Task: estimate the SevenNet-0 (machine-learned potential) result for tetragonal Ta3 V1 W2 (P4/mmm).
Answer: mean atomic volume 17 Å³/atom

Q: What does AM05 give for tetragonal Br1 I2 Li2 Na1 (I4/mmm) (at 3 GPa)?
A: The mean atomic volume is 24 Å³/atom.

Q: What does DFT-r2SCAN give for CoNiW2P4 (P-3m1)?
A: The mean atomic volume is 13 Å³/atom.

Task: estimate the DFT-PBEsol result for GeTe2 (P-3m1).
Answer: mean atomic volume 27 Å³/atom

Q: What does MACE-MPA-0 (machine-learned potential) give for trigonal Al8 La1 Sc3 (P3m1)?
A: The mean atomic volume is 19 Å³/atom.

Task: estimate the WC result for tetragonal Au1 Ba1 Sn3 (I4mm).
Answer: mean atomic volume 28 Å³/atom
Measurements on it find a volume of 27.75 Å³/atom (293 K, diffraction).

Task: estimate the DFT-PBEsol result for tetragonal Ba3 Cu2 O5 S2 Sc2 (I4/mmm) (-1.5% axial strain in the [001] direction).
Answer: mean atomic volume 16 Å³/atom

Q: What does DFT-PBEsol give for orthorhombic Hf3 Mg3 Ni1 Pd5 (Cmm2) (at 8 GPa)?
A: The mean atomic volume is 16 Å³/atom.

Task: estimate the rVV10 result for monoclinic copper carbodiimide (P2$_{1}$/c).
Answer: mean atomic volume 11 Å³/atom
Experiment gives CuCN2 (Cmcm) a volume of 10.86 Å³/atom (diffraction).

Task: estimate the r²SCAN+rVV10 result for HfTi2GeO8 (Pmmm).
Answer: mean atomic volume 11 Å³/atom

Task: estimate the DFT-HSE06 result for tetragonal Ag1 Ga1 Zr4 (I422).
Answer: mean atomic volume 21 Å³/atom

Q: What does r²SCAN+D4 give for Cu2SiTe2S (Cm)?
A: The mean atomic volume is 23 Å³/atom.